Calculated properties

Task: estimate the r²SCAN result for CuNi3 in Pm-3m (at 6 GPa) (remark: doubtful).
Answer: net magnetic moment μ 0.42 μB/atom

Q: What does PBE+U give for LiPCrO4 in Pnma, no. 62?
A: The net magnetic moment μ is 0.00 μB/atom.

Q: What does GGA-PBEsol give for L10 NiFe in P4/mmm, no. 123 (ε_biax = -0.5% in the (001) plane)?
A: The net magnetic moment μ is 1.57 μB/atom.
Measurements on unstrained Fe0.5Ni0.5 (alloy, Fm-3m) find a saturation moment per atom of 1.65 μB (magnetisation).

Q: What does LDA give for Mn2AlC2 in Cmmm?
A: The net magnetic moment μ is 0.00 μB/atom.

Q: What does GGA-PBEsol give for Fe2PtNi in Pmmm, no. 47?
A: The net magnetic moment μ is 1.60 μB/atom.

Task: estimate the revPBE result for Fe3CoB4 in Imm2, no. 44 (uniaxial [100] strain of -0.5%).
Answer: net magnetic moment μ 0.56 μB/atom

Q: What does GGA-PBEsol give for Ti3VO6 in Pm, no. 6 (uniaxial [010] strain of -2%)?
A: The net magnetic moment μ is 0.00 μB/atom.

Task: estimate the GGA-PBE result for TaV3O8 in Cmmm, no. 65 (ε_biax = +0.8% in the (100) plane).
Answer: net magnetic moment μ 0.33 μB/atom